Calculated properties

[MACE-MPA-0 (machine-learned potential)] Mg3Hg3Se5Te in C2/m, #12: G_VRH = 22.41 GPa, VRH-averaged elastic modulus E = 58.61 GPa, Voigt-Reuss-Hill Poisson ratio ν_VRH = 0.307, longitudinal wave speed c_L in a polycrystal = 3.420 km/s, polycrystalline transverse sound velocity = 1.803 km/s, θ_D^el = 208.0 K
[HSE] ScMnSnN in P-6m2: magnetic moment per atom = 1.07 μ_B/atom
[r²SCAN] zircon-type ScVO4 in I41/amd, #141, under uniaxial strain of -3.6% in the [001] direction: V/N = 11.6 Å³ per atom; vs experimental value: unstrained ScVO4 (I41/amd): volume = 11.72 Å³/atom (diffraction)
[r²SCAN] tungsten oxide WO3 in Pbcn, #60, ε_biax = -3% in the (001) plane (remark: doubtful): electron band mass = 0.40 m₀; vs experimental value: unstrained WO3 (P21/c): electron mass = 0.9 m_e (298 K, approximate value)
[r²SCAN] tin telluride Sn2Te5 in C2/m, #12: hole effective mass m_h* harmonically averaged over directions = 0.120 m₀
[HSE06+D3(BJ)] C8H6N2O2Se4 in P-1, #2: calculated smallest direct gap = 1.353 eV, hole effective mass m_h* harmonically averaged over directions = 0.526 m₀
[PET-OMat-S (machine-learned potential)] CrRu3 in Pm-3m: G_VRH = 131.1 GPa, VRH-averaged elastic modulus E = 336.5 GPa, elastic stiffness c11 = 359.2 GPa, elastic stiffness c12 = 209.1 GPa, elastic stiffness c44 = 190.3 GPa, Voigt-Reuss-Hill Poisson ratio ν_VRH = 0.284
[HSE06+BSE] Rb2AgBiF6 in Fm-3m, on the lattice of Rb2AgYF6: E_b (lowest direct exciton) = 2.184 eV, lowest bright exciton energy = 3.823 eV, strong optical absorption onset E_onset at 10 μm⁻¹ = 3.643 eV, R at 589 nm = 7.410 %, index of refraction at 589 nm = 1.748
[mTASK] Ga8P7Sb in I-42m, #121, ε_biax = -0.8% in the (001) plane: calculated band gap E_g = 2.12 eV
[PBEsol+DMFT] Fe7Re6 intermetallic in R-3m, #166: highest long-lived on-site d-electron moment in the paramagnetic (PM) phase = 0.753 Bohr magnetons, largest unscreened (instantaneous) d-shell local moment = 1.924 Bohr magnetons, QP mass enhancement = 1.573
[MACE-MPA-0 (machine-learned potential)] Ga4B3N7 in R3: V/N = 8.8 Å³ per atom
[DD-r2SCANH] sodium mercury manganese chloride Na2HgMnCl6 in R3, #146: maximum site-projected spin moment = 4.580 Bohr magnetons